Simulation summary

Task: estimate the MACE-MPA-0 (machine-learned potential) result for Mn5Hg in Cmmm, no. 65.
Answer: bulk modulus 109 GPa

Task: estimate the MACE-MPA-0 (machine-learned potential) result for hcp copper.
Answer: volume 12.0 Å³/atom
Measurements on Cu (Fm-3m) find a volume of 11.81 Å³/atom (diffraction).

Q: What does HSE12 give for MgMnSe2 in P-4m2, no. 115?
A: The electron effective mass is 0.18 m_e.

Task: estimate the DFT (r2SCAN) result for La4AsP2Se in P2/m, no. 10.
Answer: volume 28.5 Å³/atom

Task: estimate the PET-OMat-S (machine-learned potential) result for Co3NiGa2 in P-3m1, no. 164.
Answer: shear modulus (Hill average) 62.26 GPa, Young's modulus (Hill average) 167.5 GPa, elastic constant C11 322.3 GPa, elastic constant C12 135.9 GPa, elastic constant C13 90.94 GPa and elastic constant C33 346.9 GPa

Q: What does DFT (PBEsol) give for ZnCd5S2Te4 in P3m1, no. 156?
A: The lowest optical phonon at the zone centre (negative if imaginary) is 17.99 cm⁻¹.

Task: estimate the rev-vdW-DF2 result for Ba2CoNiSb2 in P-6m2, no. 187.
Answer: computed band gap 0.00 eV

Q: What does MACE-MPA-0 (machine-learned potential) give for BaSr3Zr4O12 in Amm2, no. 38?
A: The formation energy is -3.39 eV/atom.

Task: estimate the LDA+SOC result for Ta2Mn3Al in P4/mmm, no. 123 ((110) biaxial strain, ε = -2.4%).
Answer: density of states within about 0.2 eV of the Fermi level 1.024 states/eV per atom, largest spin moment on one atom 0.647 μB and largest orbital moment on one atom, in size 0.035 μB

Task: estimate the PBE0 result for In7P6Sb in Cm, no. 8.
Answer: computed band gap 1.47 eV

Q: What does hybrid DFT (HSE06) give for Fe5Pt4Ni in Pmmm, no. 47 (+3.6% biaxial (001) strain at constant perpendicular cell length)?
A: The density of states within about 0.2 eV of the Fermi level is 0.394 states/eV per atom, the spin polarisation near the Fermi level is -50.70 % and the largest spin moment on one atom is 3.529 μB.

Q: What does HSE06+D3 give for C5H9NO6S in P-1, no. 2 (+1.5% [001] uniaxial strain)?
A: The lattice constant a is 5.632 Å, the lattice constant b is 8.913 Å, the lattice constant c is 9.763 Å, the density is 1.627 g/cm³, the mean distance to the nearest neighbour is 1.135 Å and the shortest distance from H to its first shell of neighbours is 1.015 Å.
In the lab, C5H9NO6S (P-1) shows a = 5.655, b = 8.87, c = 9.734 Å (100 K, X-ray diffraction, on the paper's own axes).

Q: What does DFT (r2SCAN) give for CrMnF6 in R-3, no. 148 (cell parameters taken from CrNiF6)?
A: The density of states within about 0.2 eV of the Fermi level is 0.520 states/eV per atom, the spin polarisation near the Fermi level is 100 % and the largest spin moment on one atom is 3.476 μB.

Q: What does PET-OMAD-S (machine-learned potential) give for CaAg2SnS4 in I-42m?
A: The elastic constant C44 is 13.59 GPa and the Poisson's ratio (Hill average) is 0.423.

Q: What does r²SCAN+SOC give for A15 Nb3Pt in Pm-3n (-3% biaxial strain in the (110) plane)?
A: The volume is 16.7 Å³/atom.
Measurements on unstrained Nb3Pt (Pm-3n) find a volume of 17.13 Å³/atom (diffraction).

Task: estimate the HSE06+D3 result for C3H12AlN in R3m (at 3 GPa).
Answer: electron effective mass 1.67 m_e